First-principles data

At the PBEsol level, ZrSn6 [Fm-3m, no. 225] shows a shear modulus (VRH average) of 15.23 GPa, a Young's modulus E in the Hill approximation of 42.41 GPa, an elastic stiffness coefficient c11 of 75.32 GPa, an elastic stiffness coefficient c12 of 61.20 GPa, an elastic stiffness coefficient c44 of 25.31 GPa and a polycrystalline Poisson's ratio ν (Hill average) of 0.393.
At the r2SCAN+D3(BJ)-ATM level, Ba2CuO2F [R-3m, no. 166] ((0001)-plane biaxial strain: -1%) shows a volume of 21.2 Å^3/atom.
According to r2SCAN+D4, CdZn2S2Se [Imm2, no. 44] has a lowest optical-branch frequency at the BZ center (negative for an imaginary mode) of 55.48 cm-1, a mean high-frequency relative permittivity of 5.830 and a n∞ (orientational average) of 2.415.
According to r2SCAN, Y3Zr2N4 [P-3m1, no. 164] has an a-axis length of 3.357 Å, a lattice constant c of 14.04 Å, a mass per unit volume of 6.120 g/cm^3 and an average nearest-neighbor distance ⟨dNN⟩ of 2.342 Å.
According to PBEsol, ordered HgS0.5Te0.5 [P-4m2, no. 115] (remark: without LO-TO splitting) has a highest-frequency Γ mode without LO–TO splitting of 213 cm-1.
According to MACE-MPA-0 (machine-learned potential), ordered Cd0.25Zn0.75O [P-4m2, no. 115] (+1% uniaxial strain parallel to [001]) has a volume of 13.5 Å^3/atom.
At the PBEsol level, GaAlNAs [P2221, no. 17] ((010)-plane biaxial strain: -1%) (remark: doubtful: the average over energy may be far from the value at the Fermi level itself, and can even change the other way) shows a density of states within about 0.2 eV of the Fermi energy of 0.186 states/eV per atom.
According to HSE06, CsLiZnO2 [I-4m2, no. 119] has a theoretical smallest valence-to-conduction band gap at the same k-point of 4.178 eV.
At the r2SCAN+SOC level, Y2IrCuC [P4/mmm] shows a volume of 18.8 Å^3/atom.
According to DSH, CdI2-type SiS2 ((0001)-plane biaxial strain: -1.5%) has a theoretical smallest valence-to-conduction band gap at the same k-point of 3.349 eV.
According to PBEsol, BaPtSeO6 [P312, no. 149] has an E_f of -1.31 eV per atom.
According to vdW-DF3-opt1, Ta2W3C5 [Amm2, no. 38] has a density of states within about 0.2 eV of the Fermi energy of 0.521 states/eV per atom.
At the PET-OMat-S (machine-learned potential) level, MgTl2Cl4 [C2/m, no. 12] shows a bulk elastic modulus of 13 GPa.
According to LDA, WAl [P4/mmm] has a volume of 14.8 Å^3/atom.
At the SOGGA level, KAg2CuO2 [I4/mmm, no. 139] (lattice fixed to that of KNa2CuO2) shows a density of states within about 0.2 eV of the Fermi energy of 0.149 states/eV per atom.
At the PBEsol level, rhombohedral BaTiO3 [R3m, no. 160] (P = 10 GPa) shows a bulk elastic modulus of 224 GPa. Experiment gives BaTiO3 (rhombohedral perovskite, R3m) a bulk modulus of 124 GPa (175 K, high-pressure neutron powder diffraction).
According to SG4, ordered Cs1.5Rb0.5NaAs [P3m1, no. 156] (remark: without LO-TO splitting) has a highest-frequency Γ mode without LO–TO splitting of 151 cm-1.
According to r2SCAN+D3(BJ), YBiSe2F2 [Pm, no. 6] has a volume of 20.2 Å^3/atom.
At the r2SCAN level, ordered Ga0.2Sc0.6Al0.2N [P1, no. 1] (remark: doubtful) shows a directional harmonic mean hole mass ⟨1/mh*⟩⁻¹ of 3.263 m₀.
At the PBEsol level, CaBe2PAs [I4mm, no. 107] (lattice fixed to that of SrBe2PAs) shows an average nearest-neighbor distance ⟨dNN⟩ of 2.446 Å and a ⟨dNN⟩ (Ca site, 20-fold coordination) of 3.466 Å.
At the HSE06 level, BaSc2S2Se2 [Cccm, no. 66] shows a theoretical band gap of 3.30 eV.
At the LDA level, MgHfPtZn [F-43m, no. 216] (remark: without LO-TO splitting) shows a highest-frequency Γ mode without LO–TO splitting of 296 cm-1.
According to r2SCAN, MgP4 [P21/c, no. 14] has an a-axis length of 5.164 Å, a lattice parameter b of 5.094 Å, a lattice constant c of 7.545 Å, a mass per unit volume of 2.509 g/cm^3, an average nearest-neighbor distance ⟨dNN⟩ of 2.264 Å and a conventional unit cell angle β of 98.75 degrees. In the lab, it shows a = 5.144, b = 5.085, c = 7.526 Å (on the paper's own axes) and a density of 2.56 g/cm³ (CdP4 type, powder, directly measured density).
At the r2SCAN+D3(BJ) level, MgSc2Te4 [R-3m, no. 166] shows a directional harmonic mean hole mass ⟨1/mh*⟩⁻¹ of 0.570 m₀.